Computed values

Within rVV10, AuCu3-type LaPd3 is found to have a unit-cell parameter a of 4.272 Å. As measured, it has a = 4.225 Å (diffraction). α-ThC2 in #15 was studied in SCAN, where its unit-cell parameter a equals 6.729 Å, its b-axis lattice constant equals 4.240 Å, its lattice parameter c equals 6.725 Å and its angle between the a and c axes equals 103.38 degrees. Experimentally, ThC2 (C2/c) has a = 6.691, b = 4.231, c = 6.744 Å (monoclinic C2/c, powder, on the paper's own axes).